Calculated properties

compound & symmetry & system & functional & remark & result & experiment \\
\hline
CsRbLi$_{2}$Br$_{4}$ & Imm2 & - & DFT-PBEsol & - & electron effective mass 0.37 mₑ & - \\
As1 C1 F5 N2 O1 Se2 & P2_1/c & - & rVV10 & - & B$_{0}$ 18 GPa & - \\
W2ReS6 & P-6m2 & - & DFT-r2SCAN & - & electronic density of states near the Fermi level (within about 0.2 eV) 0.400 states/eV per atom & - \\
HfTiC & R3m & - & SCAN+rVV10 & - & electronic density of states near the Fermi level (within about 0.4 eV) 0.430 states/eV per atom & - \\
NiSb$_{2}$O$_{6}$ & Cmmm & - & DFT-PBEsol & - & magnetic moment 0.2 μB per atom & - \\
Nb$_{2}$CoAl$_{4}$ & Cm & - & PET-OMat-S (machine-learned potential) & - & cell volume per atom 16 Å³ per atom & - \\
KClF$_{6}$ & R$\bar{3}$m & - & DFT-PBEsol & - & cell volume per atom 15 Å³ per atom & - \\
Y3FeGa5 & P-62m & - & DFT-r2SCAN & doubtful & atomic orbital magnetic moment (most magnetic element) 0.177 μB & - \\
CuNiAl$_{12}$ & R$\bar{3}$ & - & PBEsol+DMFT & - & largest long-lived d-shell local moment in the paramagnetic state 0.047 μB; max. instantaneous d moment 0.990 μB; QP mass enhancement 1.036 & - \\
CuAl & Pm-3m & on the lattice of NiAl & EAM (force field) & - & modulus of rigidity (Hill average) 24.92 GPa; Young's modulus E in the Hill approximation 67.08 GPa; elastic stiffness coefficient c$_{11}$ 77.82 GPa; elastic stiffness coefficient c$_{12}$ 70.01 GPa; elastic stiffness coefficient c$_{44}$ 65.51 GPa; Voigt-Reuss-Hill Poisson ratio ν$_{VRH}$ 0.346 & unstrained CuAl (C2/m): Young's modulus 155 GPa \\
Rh$_{4}$AuPb$_{3}$ & P4/mmm & - & DFT-r2SCAN & - & calculated E$_{gap}$ 0.0 eV & - \\
Ba3Ag2Sb4 & C2/m & - & DFT-HSE06 & - & cell volume per atom 33 Å³ per atom & - \\